Calculated properties

When cubic carbon bisulfide (CS$_2$) (Pa$\bar{3}$) is calculated with vdW-DF2, the volume per atom is 28.2 A^3/atom.
When Sr2Zn2Sb2O (P63/mmc) is calculated with DFT (r2SCAN), the volume per atom is 24.2 A^3/atom.
We ran hybrid DFT (HSE06) on tetragonal BaCaMg (I4mm) ((110) plane strained biaxially by +2%) and found that its volume per atom is 44.3 A^3/atom.
We ran DFT (r2SCAN) on WSnO4 (Pnna) (+0.75% biaxial strain in the (100) plane) and found that its volume per atom is 13.9 A^3/atom. In experiments on unstrained WSnO4 (Pnna), the volume is 13.65 Å³/atom (diffraction).
We ran DFT (LDA) on tetragonal Ag$_3$Cu$_2$V (P4/mmm) (remark: not the ground state; doubtful) and found that its volume per atom is 13.8 A^3/atom.
When Y3RuNi2 (P4/mmm) is calculated with MACE-MPA-0 (machine-learned potential), the volume per atom is 19.7 A^3/atom.
When tetragonal Al$_4$AsP$_2$Sb (I$\bar{4}$) is calculated with PET-OMat-S (machine-learned potential), the volume per atom is 23.6 A^3/atom.
We ran DFT (PBEsol) on tetragonal C$_3$Nb$_2$V (P4/mmm) and found that its volume per atom is 10.4 A^3/atom.
We ran r2SCAN+SOC on tetragonal AgW$_4$ (I4/mmm) and found that its volume per atom is 16.3 A^3/atom.
We ran rev-vdW-DF2 on orthorhombic Cu$_2$SbTe (Amm2) and found that its volume per atom is 21.7 A^3/atom.
We ran PET-MAD-S 1.6 (machine-learned potential) on orthorhombic AlAs$_3$Ga$_2$InSb (Amm2) ((001) plane strained biaxially by +3%) and found that its volume per atom is 26.4 A^3/atom.
We ran DFT (r2SCAN) on rhombohedral CoHfNiSi$_3$ (R3m) (at a pressure of 2 GPa) and found that its volume per atom is 14.3 A^3/atom.
We ran DFT (PBEsol) on hexagonal AlLaPd (P$\bar{6}$m2) and found that its volume per atom is 22.7 A^3/atom.
When monoclinic Ge$_2$LaZn$_2$ (C2/m) is calculated with DFT (r2SCAN), the volume per atom is 19.9 A^3/atom.
We ran DFT (PBEsol) on orthorhombic CdMg$_4$Se$_4$Te (Imm2) and found that its volume per atom is 27.8 A^3/atom.
We ran SevenNet-l3i5+D3(BJ) (machine-learned potential) on SiC (I212121) (at 10 GPa) (remark: doubtful: it relaxed to a cell whose proportions differ from the given one's by over 8%) and found that its volume per atom is 10.3 A^3/atom. In the lab, SiC (R3m) at ambient pressure shows a volume of 10.33 Å³/atom (diffraction).
We ran DFT (PBEsol) on AgPbAsO4 (P-1) and found that its volume per atom is 15.3 A^3/atom.
When orthorhombic AsB$_4$PSb$_2$ (Pmm2) (at a pressure of 3 GPa) is calculated with DFT (PBEsol), the volume per atom is 14.8 A^3/atom.
We ran PET-OMat-S (machine-learned potential) on orthorhombic Ag$_3$In$_2$Pd$_3$Pt$_3$Si (Cmm2) and found that its volume per atom is 16.8 A^3/atom.
We ran PET-MAD-S 1.6 (machine-learned potential) on NaRhS2 (P-3m1) and found that its volume per atom is 17.7 A^3/atom.
We ran DFT (PBEsol) on rhombohedral HgSTe$_3$Zn$_3$ (R3m) and found that its volume per atom is 27.2 A^3/atom.
When Ca2Zn3La (P4/mmm) is calculated with DFT (PBEsol), the volume per atom is 24.1 A^3/atom.
We ran AM05 on Ba2RhTaO6 (Fm-3m) and found that its volume per atom is 13.1 A^3/atom.
When CaAl2O4 (P21/m) (-2.4% uniaxial strain along [100]) is calculated with rigid-ion Morse (force field), the volume per atom is 10.1 A^3/atom. In the lab, unstrained CaAl2O4 (P21/c) shows a volume of 12.73 Å³/atom (diffraction).